Calculated properties

## tetragonal Al2 K1 P1 S6 in I4cm, tetragonal
r2SCAN results
E_f: -1.04 eV atom⁻¹

## tetragonal Br4 Cs1 I1 Pb2 in I4/mcm, tetragonal
HSE06 results
calculated E_g (direct): 3.27 eV

## trigonal I1 Rh1 Se1 in P3m1, trigonal
rev-vdW-DF2 results
atomic volume: 24.0 Å³/atom

## YMnO3 in P21/c
r2SCAN+U+rVV10 results
atomic volume: 10.9 Å³/atom
lab value: YMnO3 (P63cm): volume = 12.49 Å³/atom (diffraction)

## BaSr2Bi2 in P-3m1
PBE results
total magnetic moment per atom: 0.00 Bohr magnetons per atom

## CuNbI6 in P-1
HSE06 results
calculated E_g: 0.72 eV

## rhombohedral Ba1 Mg1 Se5 Sr3 in R3m, rhombohedral
r2SCAN results
total magnetic moment per atom: 0.00 Bohr magnetons per atom

## cubic Br6 Cs2 Tl1 W1 in Fm-3m, cubic
r2SCAN+rVV10 results
E_f: -1.21 eV atom⁻¹

## orthorhombic Ag1 Au1 K2 in Cmcm, orthorhombic
r2SCAN results
total magnetic moment per atom: 0.00 Bohr magnetons per atom

## Fe2O3 in C2/c
r2SCAN+U results
D_calc: 4.84 g/cm^3
energy above the convex hull of competing phases: 59 meV per atom
lab value: Fe2O3 (hexagonal, R-3c): density = 5.24 g/cm³

## monoclinic Mn7 S10 Sb2 in C2, monoclinic
r2SCAN+rVV10 results
E_f: -0.87 eV atom⁻¹

## monoclinic B5 Li3 Na2 O10 in P21/c, monoclinic
r2SCAN results
total magnetic moment per atom: 0.00 Bohr magnetons per atom

## chalcopyrite cadmium silicon arsenide, gap: HSE06, wavelength: 589, thickness: 500
an independent-particle absorption spectrum (r2SCAN+rVV10, shifted to HSE06's gap) results
calculated absorption onset relative to the band gap: 0.26 eV
spread in the absorption edge across light polarizations: 0.29 eV
linear absorption coefficient at a wavelength of 589 nm: 2.99 per μm
photovoltaic efficiency limit for an absorber thickness of 500 nm: 24.8 %
index of refraction n for 589 nm light: 3.89
double refraction for 589 nm light: 0.021

## orthorhombic thallium oxyfluoride (TlOF) in Cmcm, orthorhombic
r2SCAN+rVV10 results
D_calc: 8.10 g/cm^3
cohesive energy: 3.30 eV atom⁻¹
lab value: TlOF (cubic, I213): density = 9.9 g/cm³

## orthorhombic Ba2 Ga1 Te5 Y1 in Cmc21, orthorhombic
r2SCAN results
calculated E_g: 0.78 eV
lab value: band gap = 1.08 eV (powder, diffuse reflectance)

## monoclinic Ni1 P1 S1 in P21, monoclinic
r2SCAN results
D_calc: 4.33 g/cm^3
energy above the convex hull of competing phases: 31 meV per atom
cohesive energy: 4.09 eV atom⁻¹

## monoclinic Fe2 O5 V1 in C2/c, monoclinic, element: Fe
r2SCAN results
site-to-site spread in ⁵⁷Fe isomer shift (δ_max − δ_min): 0.26 mm/s
⁵⁷Fe quadrupole splitting: 2.62 mm/s

## tetragonal Cr1 O6 Sc1 W1 in P42nm, tetragonal
r2SCAN results
calculated E_g (direct): 1.70 eV

## lithium niobate-type iron(II) titanate
r2SCAN results
D_calc: 4.91 g/cm^3
energy above the convex hull of competing phases: 47 meV per atom
cohesive energy: 6.10 eV atom⁻¹
lab value: density = 4.9 g/cm³ (wangdaodeite (LiNbO3 type))

## tetragonal Ag1 As2 Fe1 Li2 in P-4m2, tetragonal
r2SCAN results
E_f: -0.36 eV atom⁻¹

## rhombohedral iron orthosilicate (Fe2SiO4) in R3m, rhombohedral
r2SCAN results
E_f: -2.04 eV atom⁻¹
lab value: Fe2SiO4 (fayalite, Pnma): formation enthalpy = -1479.9 kJ/mol (298 K)

## orthorhombic Au1 Se1 Tl1 in Cmcm, orthorhombic
vdW-DF-cx results
atomic volume: 27.6 Å³/atom

## rhombohedral Al3 N1 O3 in R-3m, rhombohedral
HSE06 results
calculated E_g (direct): 5.86 eV

## TlFeCr2O8 in C2/m
r2SCAN results
atomic volume: 15.5 Å³/atom